First-principles data

B2 NiMn in Pm-3m; GGA-PBE; volume 12 Å³ per atom [measured: volume 13.23 Å³/atom (diffraction)]
AsSbSe2Te in R3m; SevenNet-0+D3(BJ) (machine-learned potential); volume 26 Å³ per atom
Ru2CrTiN4 in P3m1, under an applied pressure of 2.5 GPa; PET-OMat-S (machine-learned potential); volume 10 Å³ per atom
Co2Ir in I4/mmm, at 2.5 GPa; PW91; volume 12 Å³ per atom
Ti3SrBa2O9 in P4mm; PET-OMat-S (machine-learned potential); volume 13 Å³ per atom
NiAs-type BiPt; SCAN; volume 22 Å³ per atom [measured: volume 22.13 Å³/atom (diffraction)]
ordered Na0.5Li0.5NbO3 in R3, under an applied pressure of 6 GPa; GGA-PBE; volume 11 Å³ per atom
Co2MgO4 in Pmmn, biaxial ε_∥ = -2.4%, (100) plane; PET-OMAD-S (machine-learned potential); volume 9 Å³ per atom
La2ZnZrO6 in R-3; GGA-PBEsol; volume 13 Å³ per atom
VTaC2 in R-3m, +1.5% uniaxial strain along [0001]; PET-OMat-S (machine-learned potential); volume 10 Å³ per atom
α-TeO2; PET-OMAD-S (machine-learned potential); volume 15 Å³ per atom [measured: volume 14.66 Å³/atom (diffraction)]
Cs2SBr3I3 in R3m; SevenNet-l3i5 (machine-learned potential); volume 43 Å³ per atom